{"compound": "Mg2Sc2O5", "space_group": "Cmcm", "method": "r2SCAN+rVV10", "calculated VBM–CBM gap [eV]": 4.01}
{"compound": "Nd2Tb4O8(O2)", "space_group": "C2/m", "method": "r²SCAN", "remark": "4f levels left out", "calculated VBM–CBM gap [eV]": 4.46}
{"compound": "Ti2NbAl", "space_group": "Pm", "method": "r²SCAN", "calculated VBM–CBM gap [eV]": 0.00}
{"compound": "ordered Be2GaGe1.5Si0.5N5", "space_group": "C2", "method": "r2SCANh", "calculated VBM–CBM gap [eV]": 4.46}
{"compound": "Au5Ge2As3", "space_group": "I4/mmm", "method": "r2SCAN+rVV10", "calculated VBM–CBM gap [eV]": 0.00}
{"compound": "MgTa2Mn", "space_group": "I4/mmm", "method": "r²SCAN", "calculated VBM–CBM gap [eV]": 0.00}
{"compound": "B4C", "space_group": "R-3m", "method": "SCAN", "calculated VBM–CBM gap [eV]": 0.00, "expt.": "B4C (rhombohedral, R-3m): band gap 2.1 eV (298 K, listed as direct)"}
{"compound": "Bi2ZnTiO6", "space_group": "C2/m", "method": "r2SCAN+D4", "calculated VBM–CBM gap [eV]": 2.00}
{"compound": "MnFeF6", "space_group": "P-3", "method": "HSE", "calculated VBM–CBM gap [eV]": 3.29}
{"compound": "Mg2Al4ZrSiN8", "space_group": "P1", "method": "r²SCAN", "calculated VBM–CBM gap [eV]": 4.11}
{"compound": "PtSi2P4", "space_group": "P-3m1", "method": "r2SCAN+rVV10", "calculated VBM–CBM gap [eV]": 0.46}
{"compound": "Cs6MgGe6Si2", "space_group": "Fmm2", "method": "HSE", "calculated VBM–CBM gap [eV]": 1.87}
{"compound": "La2FeVO6", "space_group": "P21/c", "method": "r2SCAN+U", "calculated VBM–CBM gap [eV]": 0.56}
{"compound": "Y2Fe8Os3Be6", "space_group": "R-3m", "method": "r²SCAN", "calculated VBM–CBM gap [eV]": 0.00}
{"compound": "CsZr3F13", "space_group": "P-3m1", "method": "r²SCAN", "calculated VBM–CBM gap [eV]": 6.45}
{"compound": "MgReO3", "space_group": "R3c", "method": "HSE", "calculated VBM–CBM gap [eV]": 2.72}
{"compound": "Na2Cd12S15", "space_group": "P1", "system": "start: HSE06", "method": "GW (G₀W₀@HSE06)", "calculated VBM–CBM gap [eV]": 2.13}
{"compound": "LaYSiS5", "space_group": "P4/nmm", "method": "r2SCAN+rVV10", "calculated VBM–CBM gap [eV]": 0.90}
{"compound": "LaTa4O12", "space_group": "Im-3m", "method": "r²SCAN", "calculated VBM–CBM gap [eV]": 0.00}
{"compound": "BaPt5In2", "space_group": "Pna2_1", "method": "r²SCAN", "calculated VBM–CBM gap [eV]": 0.00}
{"compound": "CrP2N5", "space_group": "P-1", "method": "HSE06+D3", "calculated VBM–CBM gap [eV]": 3.24}
{"compound": "LiSi2N3", "space_group": "Pbcn", "method": "GW (G₀W₀@r2SCAN)", "calculated VBM–CBM gap [eV]": 7.24, "expt.": "LiSi2N3 (Cmc21): band gap 6.4 eV (powder)"}
{"compound": "YBiOS2", "space_group": "P4/nmm", "method": "HSE06 with spin-orbit coupling", "calculated VBM–CBM gap [eV]": 0.53}
{"compound": "HfIrSiTe6", "space_group": "P2_1/m", "method": "r2SCAN+rVV10", "calculated VBM–CBM gap [eV]": 0.00}